PtSnS3Se (space group P3m1), +1.6% biaxial strain in the (0001) plane, other dimensions held by HSE06@PBE -> calculated electronic band gap 1.14 eV
HgIn2Se4 (space group I-4) by PBE0@PBE -> calculated electronic band gap 1.94 eV; vs experiment: band gap 1.45 eV
TaPb2ScO6 (space group Pmm2), +1% biaxial strain in the (001) plane by revTPSS -> calculated electronic band gap 2.55 eV
Ag2ZnSiH8 (space group P3m1) by LDA -> calculated electronic band gap 0.00 eV
GaIn2NSb2 (space group Imm2) by r2SCAN+rVV10 -> calculated electronic band gap 0.00 eV
Al2TeSe (space group R3m) by r2SCAN+rVV10 -> calculated electronic band gap 1.24 eV
TiZrBa2O6 (space group Fm-3m), +1.6% biaxial strain in the (110) plane, other dimensions held by PBE -> calculated electronic band gap 2.08 eV; vs experiment: unstrained TiZrBa2O6 (alloy, Pm-3m): band gap 3.3 eV (diffuse reflectance)
Mg4Te3S (space group Cm) by HSE06@PBE -> calculated electronic band gap 2.64 eV
NbBr4 (niobium(IV) bromide) (space group C2/m), +1.5% biaxial strain in the (100) plane by PBE0 -> calculated electronic band gap 2.48 eV
PtTiS2Se2 (space group P3m1), on the lattice of ZrPtS2Se2 by PBE+D3(BJ) -> calculated electronic band gap 0.00 eV
GeSn2N4 (space group P2_1/m), +3% uniaxial strain along [001] by LDA -> calculated electronic band gap 0.40 eV
Bi2O2Se (bismuth oxyselenide) (space group I4/mmm), +4.5% shear strain between [100] and [001] by HSE06 -> calculated electronic band gap 1.04 eV
HfSi (hafnium monosilicide) (space group Cmmm) by SCAN -> calculated electronic band gap 0.00 eV
SrAl2Si2 (space group P-3m1), +2% uniaxial strain along [0001], other dimensions held by PBEsol -> calculated electronic band gap 0.00 eV
SnInNi2 (space group Fm-3m), +2% biaxial strain in the (001) plane by vdW-DF-cx -> calculated electronic band gap 0.00 eV
Bi2Co3S2 (space group C2/m) by WC -> calculated electronic band gap 0.00 eV